Al₅Cu₂NiIr₂ (Cm, monoclinic), biaxial ε∥ = -3%, (010) plane; r2SCAN; mean atomic volume: 13.6 A^3/atom
Ti₃GeSi₅ (I4mm, tetragonal); MVS; electronic density of states near the Fermi level (within about 0.2 eV): 0.709 states/eV per atom
antiperovskite Ba3SnO (Pm-3m), +1.2% biaxial strain in the (110) plane; PBEsol; energy relative to the unstrained structure: 2.257 meV atom⁻¹; average in-plane stress (σxx + σyy)/2 (tensile > 0): 0.986 GPa
CrMnF₅ (C2/c, monoclinic); r2SCAN; magnetization M: 1.14 Bohr magnetons per atom
NpCo2Ge2 (I4/mmm); PBEsol; electronic density of states near the Fermi level (within about 0.2 eV): 1.909 states/eV per atom; spin polarization P close to the Fermi level: 71.40 %; maximum atom-resolved spin moment: 3.374 Bohr magnetons
SnVTi₂Se₈ (P3m1, trigonal); TM; magnetization M: 0.09 Bohr magnetons per atom
SnSiO₄ (P312, trigonal), ordered P312 structure with 12% unlike-atom pairs; MACE-MPA-0+D3(BJ) (machine-learned potential); relative energy vs. P63 ordering: 6.731 meV atom⁻¹
D023 InPd₃, +1.5% axial strain along [001] at fixed cross-section; r2SCAN-L; theoretical energy band gap: 0.00 eV
PbRhIrSc₃ (I4/mmm, tetragonal), ordered I4/mmm structure with 100% unlike-atom pairs; r2SCAN; heat of formation: -0.89 eV atom⁻¹
β-Zn2V2O7 (C2/m); optB88-vdW; theoretical energy band gap: 2.50 eV
HfPdGa (P-62m); r2SCAN+SOC; mean atomic volume: 17.0 A^3/atom; vs experiment: HfPdGa (P-62c): volume = 16.99 Å³/atom (293 K, diffraction)
InAu₅ (P-62m, hexagonal); LDA; mean atomic volume: 17.2 A^3/atom
Cu₂GeS₃ (Imm2, orthorhombic), biaxial ε∥ = +4.5%, (100) plane; PET-OMAD-S (machine-learned potential); mean atomic volume: 18.8 A^3/atom
ZnMnS₂ (P3m1, trigonal), ferromagnetic configuration; SCAN; maximum atom-resolved spin moment: 4.315 Bohr magnetons
SnBaF₆ (Fm-3m, cubic); PBEsol; me*: 0.73 mₑ
ReV₂S₆ (Cm, monoclinic); rVV10; mean atomic volume: 17.5 A^3/atom